1. Li5Mn3F12 (P1): r²SCAN+U volume 11 A^3/atom
2. pyrite-type SiO2: DFT-PBE net magnetization 0.0 μ_B/atom
3. silver vanadium chloride AgVCl6 (R-3, No. 148): G0W0 from r²SCAN calculated difference between the direct and fundamental G0W0 band gaps without excitonic effects 0.02 eV
4. scandium nickel phosphide ScNi4P2 (P4_2/mnm, No. 136): DFT-r2SCAN rigidity modulus 80.2 GPa, E-modulus 211 GPa
5. SrBeGe2S6 (P1, No. 1): r²SCAN, static, by perturbation theory static powder SHG coefficient 15.42 pm/V, maximum co-polarised NLO coefficient d in the static limit 25.04 pm/V
6. BaCdTe2 (I4/mcm): DFT-HSE06 calculated minimum direct energy gap 1.97 eV, crystallographic density Dx 6.24 g/cc, energy above the convex hull of competing phases 68 meV atom⁻¹
7. titanium vanadium molybdenum carbide Ti2V2Mo5C9 (P-6m2, No. 187): DFT-r2SCAN calculated bandgap 0.0 eV
8. iron cobalt palladium nitride Fe2CoPdN (P4/mmm, No. 123): DFT-r2SCAN formation energy from the elements -0.1 eV per atom
9. barium selenide BaSe3 (P-42_1m, No. 113): r²SCAN+rVV10 calculated bandgap 1.3 eV [lab value: band gap 1.6 eV (powder, optical absorption edge)]
10. mercury sulfide HgS (C2/c, No. 15): r²SCAN+rVV10 volume 24 A^3/atom [lab value: HgS (F-43m): volume 25.05 Å³/atom (diffraction)]
11. YNiIr4 intermetallic (P6/mmm, No. 191): DFT-r2SCAN net magnetization 0.0 μ_B/atom
12. ThSiN3 (P2_1/c, No. 14): DFT-r2SCAN volume 12 A^3/atom
13. Fr2SeBr6 (Fm-3m, No. 225): r²SCAN+rVV10 net magnetization 0.0 μ_B/atom
14. spinel MgRh2O4, NSP calculation: DFT-PBE formation energy from the elements -1.3 eV per atom
15. titanium vanadium oxide Ti4VO5 (C2/m, No. 12): DFT-r2SCAN volume 11 A^3/atom
16. Lu3O4I (P4/mmm, No. 123): DFT-HSE06 volume 17 A^3/atom